DFT results

RuWO₄ [No. 113] / PET-OMat-S (machine-learned potential) / bulk modulus: 234 GPa
ZrHfO₄ [No. 11], (010) surface plane, t_film = 7.1 Å / HSE06@PBE / ionization potential (IP): 7.0 eV
FeTaP [No. 62], (001) surface plane, t_film = 3.4 Å / DFT-PBEsol (remark: doubtful) / vacuum work function: 4.1 eV
Zn₂SSe [No. 160], (11-20) surface plane, t_film = 5.8 Å / DFT-PBE / CBM depth below vacuum: 3.6 eV
TiSiC₂ [No. 156] / DFT-PBE (remark: doubtful) / hole effective mass (harmonic mean over directions): 1.660 m_0
WAsBr [No. 186], 2D sheet, 3-layer-thick film / r²SCAN+D3(BJ) / energy of cleavage: 0.8 J m-2
TiPBr [No. 156], 2D sheet, 2-layer-thick film / DFT (LDA) (remark: doubtful) / CBM depth below vacuum: 4.4 eV
MoP₂ [No. 12], (100) surface plane, t_film = 3.7 Å / MACE-MPA-0 (machine-learned potential) / specific surface energy: 1.4 J m-2
HfN [P63/mmc] / vdW-DF-C09 (remark: doubtful) / average electron speed at the Fermi level: 5.114 10⁵ m/s
HfTi2N3 [P-3m1] / MACE-MPA-0 (machine-learned potential) / atomic volume: 10 Å³/atom
Mo₂S₃Se [No. 156], neutral sulfur vacancy defect (site 2 of 3), 24 atoms/cell / DFT-HSE06 / calculated max. energy gap near E_F: 0.525 eV / calculated energy separation between the highest filled and lowest empty states: 0.525 eV; vs measured: Mo2S3Se (alloy, P63/mmc): optical gap = 1.79 eV (1 layer, photoluminescence)
Ga₃PAs₂ [No. 44] / DFT-PBE / a-axis lattice constant: 4.008 angstrom / b: 12.01 angstrom / cell parameter along the c axis: 5.658 angstrom / crystallographic density D_x: 4.754 g cm⁻³ / nearest-neighbor distance averaged over all atoms: 2.421 angstrom / average distance from Ga to its 4 nearest neighbors: 2.453 angstrom
Mg2Cd4SeTe5 [Cm] / HSE06@PBE / calculated bandgap: 1.8 eV
RbCdScN2 [Pmm2], Cs substituting for Rb, 1 in 6 / DFT-PBE / substitution energy: 0.0 eV
InS [No. 194], 2D sheet, 1L / PET-MAD-S 1.6+D3(BJ) (machine-learned potential) / energy of cleavage: 0.3 J m-2
diamond-cubic Ge [No. 227], (311) surface plane, 8.7 Å thick hydrogen-passivated film / DFT-r2SCAN / CBM depth below vacuum: 3.6 eV
BiSbI₆ [No. 146], 2D sheet, 1L / r²SCAN+D3(BJ) / ionization potential (IP): 6.4 eV
Ti6CN5 [P-1], neutral N vacancy (site 3 of 3), 24-atom cell / DFT-r2SCAN / average DOS within approximately ±0.4 eV of the Fermi level: 0.378 states/eV per atom
epsilon-Ti₂N [No. 136], neutral nitrogen vacancy defect, supercell of 24 atoms, under nitrogen-rich conditions / DFT-r2SCAN / formation energy: 4.6 eV
Sn₂SbGaTe₅ [No. 156] / optB86b-vdW / average DOS within approximately ±0.4 eV of the Fermi level: 0.423 states/eV per atom
zinc-blende CdTe, (110) surface plane, t_film = 9.3 Å / RPBE / ionization potential (IP): 5.2 eV; vs measured: ionisation energy = 5.78 eV ((110) face)
Al₅Co₂ [No. 12] / DFT (LDA) / a-axis lattice constant: 11.64 angstrom / b: 2.670 angstrom / cell parameter along the c axis: 6.226 angstrom / crystallographic density D_x: 4.545 g cm⁻³ / nearest-neighbor distance averaged over all atoms: 2.451 angstrom / ∠(a, c) of the conventional cell: 107.3 deg; vs measured: Al5Co2 (P63/mmc): density = 4.329 g/cm³ (X-ray)
TiTe₂, antimony substituting for titanium in a sheet, 25% Sb substitution / DFT (LDA) / thickness excluding van der Waals radii: 3.421 angstrom / ⟨d_NN⟩ (dopant site, 6-fold coordination): 2.920 angstrom / relative change in area per atom: 10.46 %
Ga₆Se₃Te₂S, 2D sheet / HSE06@PBE / calculated bandgap: 2.8 eV
lautite (CuAsS) [No. 62], (001) surface plane, t_film = 5.4 Å / DFT (LDA) (remark: doubtful: it includes the strain energy of another functional's geometry) / specific surface energy: 1.2 J m-2
BaNaP [No. 189], (10-10) surface plane, t_film = 13.6 Å / MACE-MPA-0 (machine-learned potential) / specific surface energy: 0.6 J m-2
Zn₄MgS₄Se [No. 160] / DFT-r2SCAN / electron band mass: 0.19 m_0
rock-salt ScN [No. 225], (001) surface plane, t_film = 13.4 Å / DFT-PBEsol / vacuum work function: 3.6 eV
ThCu2H2 [P6/mmm], neutral H vacancy, 30-atom cell / DFT-r2SCAN / average DOS within approximately ±0.4 eV of the Fermi level: 0.461 states/eV per atom
Ti2Mo2CN [I-4m2], neutral Mo vacancy, 30-atom cell, from the pure elements / PET-OMat-S (machine-learned potential) / formation energy: 2.3 eV
IrTi₃Si₄ [No. 26], neutral titanium vacancy defect (site 3 of 3), 32-atom supercell, referenced to the pure elements / DFT (LDA) (remark: doubtful: it includes the strain energy of another functional's geometry) / formation energy: 2.6 eV
NbYO₄ [No. 13], (001) surface plane, t_film = 5.3 Å / PBE0@PBE / calculated bandgap: 6.8 eV; vs measured: bulk NbYO4 (monoclinic fergusonite, C2/c): band gap = 4.55 eV (powder, UV-vis diffuse reflectance)